Crystal; Space group; Case; Functional; Remark; Maximum spin magnetic moment on a single atom [μ_B]; observed
Cd2Mn3O8; C2/m; -; PBEsol; not the ground state; 2.571; -
wolframite-type nickel(II) molybdate; P2/c, no. 13; -; LDA; not the ground state; 1.477; NiMoO4 (C2/m): ordered moment = 1.62 μB (for Ni, 1.5 K, neutron powder diffraction)
BaSr2IrO6; C2/m, no. 12; -; PBEsol; -; 1.489; -
barium bismuth oxide; R3, no. 146; Se_Bi (site 2 of 2), site fraction 1/8; PBEsol; -; 0.126; -
nickelous chloride; P63mc, no. 186; -; PBEsol; -; 1.424; NiCl2 (CdCl2 type, R-3m): ordered moment = 2.11 μB (for Ni)
FrRuF6; R-3m, no. 166; (11-20) face, thickness t = 8.1 Å; r²SCAN; -; 1.825; -
H4CoO2Br2; C2/m; neutral H vacancy, 27-atom cell; HSE12s; doubtful: the result may have an error that comes from the set-up or the analysis; 3.034; -
ScInCrF6; C2, no. 5; (100) face, thickness t = 11.6 Å; TASK; -; 3.842; -
ScBi2S4Br; C2/m; neutral Bi vacancy, 48-atom cell; HSE06; doubtful: differences from other cells or methods may come from unequal k-meshes, smearings or other settings; 0.326; -
SrInP; P3m1, no. 156; V_Sr×, calculated in a cell of 27 atoms; DD-r²SCANH; -; 0.175; -
NaOsOCl4; C2/m, no. 12; nanosheet, 1 ML; HSE06+D3(BJ); doubtful; 0.991; -
Cs2V5O13; I4mm, no. 107; -; PBEsol+U; -; 0.901; -
FrVTe2; C2/c, no. 15; (001) face, thickness t = 11.3 Å; r²SCAN+D3(BJ); -; 2.215; -
TiNb2Mn3; P4/mmm, no. 123; -; GAM; doubtful; 0.614; -
Na2MnNiO4; P2/m, no. 10; -; PBEsol+U; -; 3.072; -
VInF3; Pm-3m, no. 221; Mo_V, site fraction 1/6; r²SCAN; doubtful; 2.415; -